Calculations on orthorhombic Mn6O16SSr4 (space group Fmm2, #42) with PBE+U yield a volume of 15.9 A^3/atom.

Calculations on monoclinic MnFe2Co intermetallic (space group C2/m, #12) (-3.6% uniaxial deformation along [100]) with MEAM (force field) yield a volume of 11.5 A^3/atom.

Calculations on monoclinic CuSnO3 (copper tin oxide) (space group C2/m, #12) with GGA-PBE yield a volume of 13.3 A^3/atom.

With PET-OMat-S (machine-learned potential), we obtain for Ge3SiC (space group R3m) (-3% uniaxial strain along [0001]) a volume of 18.0 A^3/atom.

Calculations on tetragonal Cd2HgS3 (cadmium mercury sulfide) (space group I-4m2, #119) (+1% equibiaxial strain in (001)) with r²SCAN yield a volume of 25.8 A^3/atom.

Calculations on tetragonal FePt2Ni intermetallic (space group P4/mmm, #123) with PET-OMat-S (machine-learned potential) yield a volume of 13.2 A^3/atom.

With EAM (force field), we obtain for tetragonal FePt2 intermetallic (space group I4/mmm, #139) a volume of 13.5 A^3/atom.

With GGA-PBEsol, we obtain for hexagonal Ti9Nb intermetallic (space group P-6m2, #187) a volume of 16.8 A^3/atom.

With GGA-PBE, we obtain for trigonal Ta4WHfC6 (tantalum tungsten hafnium carbide) (space group P3m1, #156) a volume of 11.3 A^3/atom.

Calculations on brannerite-type O6V2Zn (P = 6 GPa) with MACE-MPA-0 (machine-learned potential) yield a volume of 10.9 A^3/atom. Experiment gives O6V2Zn (C2) at ambient pressure a volume of 11.07 Å³/atom (diffraction).

With GGA-PBEsol, we obtain for HfTiGe2Si2 (space group F222) (-2% uniaxial strain along [100]) a volume of 15.4 A^3/atom.

With SevenNet-l3i5 (machine-learned potential), we obtain for hexagonal GdCo3B2 (gadolinium cobalt boride) (space group P6/mmm, #191) (-1.5% uniaxial deformation along [0001]) a volume of 11.0 A^3/atom. In experiments on unstrained GdCo3B2 (P6/mmm), the volume is 11.29 Å³/atom (diffraction).